Simulation summary

monoclinic NbHfO4 (space group P21/m, monoclinic) / SevenNet-l3i5 (machine-learned potential) (remark: doubtful: it relaxed to a cell whose proportions differ from the given one's by over 8%) / E_form -2.91 eV per atom
hexagonal BiTeCl (space group P63mc, hexagonal), +2% biaxial strain in the (0001) plane / GW (G₀W₀@LDA) / calculated smallest direct gap 1.532 eV [expt.: unstrained BiTeCl (polar hexagonal layered, P63mc): band gap 0.7 eV (optical spectroscopy)]
hexagonal GaInCd2O5 (space group P63/mmc, hexagonal), +1.6% biaxial strain in the (10-10) plane / GLLB-SC / calculated band gap Eg 1.61 eV
trigonal CuLuS2 (space group P3m1, trigonal) / HSEsol / calculated smallest direct gap 3.111 eV
vacancy-ordered double perovskite Cs2TeCl6 (space group Fm-3m, cubic), -2% biaxial strain in the (001) plane / GLLB-SC (remark: doubtful) / direction-averaged hole mass mh (harmonic mean) 2.183 m0
tetragonal ordered GaP0.25As0.75 (space group I-42m, tetragonal) / LDA / average volume per atom 21.7 Å3/atom
rhombohedral CuCo (space group R-3m, rhombohedral) / AM05 (remark: doubtful: it includes the strain energy of another functional's geometry) / energy relative to the P-6m2 phase -16.90 meV atom⁻¹
MgO / optB88-vdW / shear modulus (VRH average) 126.8 GPa / E_VRH 298.0 GPa / C11 282.3 GPa / C12 87.85 GPa / C44 151.5 GPa [expt.: shear modulus 128 GPa (cubic, polycrystal, 293 K), Young's modulus 310 GPa (ceramic, 298 K), C11 296 GPa (single crystal, 298 K), C12 95 GPa (cubic, single crystal, 298 K), C44 148 GPa (single crystal, 298 K, adiabatic)]
W2SSe3 (space group Pmn21), -1.5% biaxial strain in the (001) plane / PBE+D3(BJ) (remark: doubtful) / static dielectric constant 12.9
Cd5Al3 (space group F222) / LDA (remark: without LO-TO splitting) / highest phonon wavenumber at q = 0 (without LO–TO splitting) 237 cm-1
cubic SnCaO3 (space group Pm-3m, cubic), on the lattice of SrSnO3 / optB88-vdW / Poisson's ratio (Voigt–Reuss–Hill average) 0.229 / polycrystalline longitudinal sound velocity 6.723 km s⁻¹ / transverse acoustic velocity vT in polycrystalline form 3.986 km s⁻¹ / Debye temperature ΘD from the average sound velocity 545.5 K [expt.: unstrained SnCaO3 (orthorhombic, Pnma): longitudinal speed of sound 6.97 km/s (polycrystal), transverse speed of sound 4.02 km/s (polycrystal)]
cubic Cs2SiF6 (space group Fm-3m, cubic) / PBEsol / average volume per atom 19.2 Å3/atom [expt.: volume 19.52 Å³/atom (diffraction)]